Computed values

1. monoclinic MgHgZn2Te4 (space group Cm): GLLB-SC m_h* (harmonic average over directions) 0.222 m_0
2. orthorhombic BaIn2Se2Te2 (space group Cccm): hybrid DFT (HSE06) theoretical band gap E_g 2.31 eV
3. tetragonal TiRuNiAl (space group P4mm), lattice fixed to that of TiRuRhAl: DFT (r2SCAN) density of states within about 0.2 eV of the Fermi energy 0.520 states/eV per atom, mean Fermi speed 3.147 10⁵ m/s
4. orthorhombic Li3ClI2 (space group Imm2), +1.5% equibiaxial strain in (001), other strain components zero: DFT (r2SCAN) average nearest-neighbor distance ⟨d_NN⟩ 2.539 Å, minimum distance from Li to its nearest neighbors 2.396 Å, longest Li–neighbour distance in the first coordination sphere 2.496 Å
5. Cs2Rb2HFBr2 (space group P2/m): SevenNet-0 (machine-learned potential) volume per atom 38.0 Å³/atom
6. hexagonal Hg3S2Te (space group P6_3mc): Stillinger-Weber (force field) incompressibility 56 GPa
7. tetragonal W8Hg (space group I4/mmm): r2SCAN+SOC density of states within about 0.2 eV of the Fermi energy 0.529 states/eV per atom
8. LaAgGa2 (space group R-3m): hybrid DFT (HSE06) density of states within about 0.2 eV of the Fermi energy 0.378 states/eV per atom, mean Fermi speed 6.855 10⁵ m/s
9. ScMoN3 (space group Ama2), +4.5% biaxial strain in the (100) plane, other dimensions held: hybrid DFT (HSE06) theoretical smallest valence-to-conduction band gap at the same k-point 2.355 eV, ΔE vs. the undeformed cell 41.57 meV atom⁻¹, average in-plane stress (tensile positive) 9.887 GPa
10. monoclinic Y2O3 (space group C2/m): SevenNet-0+D3(BJ) (machine-learned potential) (remark: without LO-TO splitting) highest optical phonon frequency at Γ 596 cm⁻¹ [measured: Y2O3 (Ia-3): highest zone-centre phonon = 592 cm⁻¹ (powder, Raman)]
11. orthorhombic InAl3Sb2As2 (space group Amm2): SevenNet-0 (machine-learned potential) volume per atom 28.1 Å³/atom
12. tetragonal TiPd7 (space group I4/mmm): DFT (r2SCAN) unit-cell parameter a 3.902 Å, cell length c 15.61 Å, calculated density 11.08 g cm⁻³, average nearest-neighbor distance ⟨d_NN⟩ 2.724 Å, minimum distance from Ti to its nearest neighbors 2.712 Å, longest Ti–neighbour distance in the first coordination sphere 2.759 Å